{"compound": "CaGa2SiN4", "space_group": "I-42m", "method": "HSE06", "calculated band gap [eV]": 3.10}
{"compound": "ordered Ba₀.₅Ca₀.₅AgAs", "space_group": "P3̄m1, trigonal", "system": "(112̄0) biaxial strain, ε = +1%", "method": "PBEsol", "calculated band gap [eV]": 0.00}
{"compound": "K₂AuBi", "space_group": "Cmcm, orthorhombic", "method": "PBE0", "calculated band gap [eV]": 1.85}
{"compound": "VMoNi₁₀", "space_group": "P1̄, triclinic", "method": "HSE06", "calculated band gap [eV]": 0.00}
{"compound": "NaInO₂", "space_group": "R3̄m, rhombohedral", "expt.": "band gap = 3.9 eV (rhombohedral delafossite, powder, diffuse reflectance spectroscopy)", "method": "LDA", "calculated band gap [eV]": 1.99}
{"compound": "ordered Zn₀.₇₅Cd₀.₂₅AsP", "space_group": "P1, triclinic", "method": "HSE06", "calculated band gap [eV]": 1.23}
{"compound": "RbKAuAs", "space_group": "Amm2, orthorhombic", "method": "OFR2", "calculated band gap [eV]": 1.05}
{"compound": "IrRhCdPb", "space_group": "F-43m", "method": "HSE06", "calculated band gap [eV]": 0.00}
{"compound": "SiGe₅", "space_group": "P4̄m2, tetragonal", "method": "LDA", "calculated band gap [eV]": 0.26}
{"compound": "MgHg2Zn3S6", "space_group": "P3m1", "system": "at 1.5 GPa", "method": "GW (G₀W₀@HSE06)", "calculated band gap [eV]": 2.22}
{"compound": "tetragonal GeO₂", "system": "shear strain of +1.5% between the [001] and [100] directions", "expt.": "unstrained GeO2 (rutile, P42/mnm): band gap = 4.6 eV", "method": "HSE06", "calculated band gap [eV]": 3.85}
{"compound": "Ag3PO4", "space_group": "I-42m", "method": "DD-r²SCANH", "calculated band gap [eV]": 2.74}
{"compound": "2H-WSe2", "space_group": "P63/mmc", "system": "at 3 GPa", "expt.": "WSe2 (P63/mmc): band gap = 1.2 eV (n-type)", "method": "GFN1-xTB (tight binding)", "calculated band gap [eV]": 0.96}
{"compound": "TlMgCuS₂", "space_group": "P2/c, monoclinic", "system": "under 1.5 GPa", "method": "HSE06", "calculated band gap [eV]": 2.53}
{"compound": "TeAsI", "space_group": "P3m1, trigonal", "method": "rVV10", "calculated band gap [eV]": 0.88}
{"compound": "Sc3AlN4", "space_group": "Cmmm", "system": "-1.5% biaxial strain in the (001) plane", "method": "HSE06", "calculated band gap [eV]": 1.19}
{"compound": "BaPbF₆", "space_group": "R3̄m, rhombohedral", "system": "lattice fixed to that of BaSnF₆", "method": "DD-r²SCANH", "calculated band gap [eV]": 7.92}
{"compound": "ordered CdS₀.₆Se₀.₄", "space_group": "R3̄m, rhombohedral", "method": "AM05", "calculated band gap [eV]": 0.00}
{"compound": "zinc-blende MgSe", "system": "(111) biaxial strain, ε = +1.5%", "expt.": "unstrained MgSe (zinc blende, F-43m): band gap = 4.05 eV (300 K)", "method": "QSGW", "calculated band gap [eV]": 4.79}
{"compound": "τ-MnAl", "system": "(110) biaxial strain, ε = -2.4%", "method": "r²SCAN+SOC", "calculated band gap [eV]": 0.00}
{"compound": "monoclinic WO₃", "space_group": "P2₁/c, monoclinic", "expt.": "band gap = 2.7 eV (n-type)", "method": "HSE06", "remark": "doubtful", "calculated band gap [eV]": 2.88}
{"compound": "BaMgO₂", "space_group": "P4/mmm, tetragonal", "method": "PBEsol", "remark": "doubtful: the gap is so narrow that the bands may be crossed or inverted", "calculated band gap [eV]": 0.08}
{"compound": "Li₃Ga", "space_group": "Fm3̄m, cubic", "system": "-3.6% (110) biaxial strain, out-of-plane dimension fixed", "method": "HSEsol", "calculated band gap [eV]": 0.00}
{"compound": "ZnBr₃", "space_group": "C2, monoclinic", "method": "LDA", "calculated band gap [eV]": 2.21}